According to optB88-vdW, MnFeCo₃Pt₃ (P4mm, tetragonal) has a net magnetization of 1.39 Bohr magnetons per atom.
When MnBiO3 (monoclinic distorted perovskite, C2/c) is measured, the saturation moment per atom is 0.784 μB (magnetization). At the LDA level, MnBiO₃ (Pm-3m, cubic) shows a net magnetization of 0.74 Bohr magnetons per atom.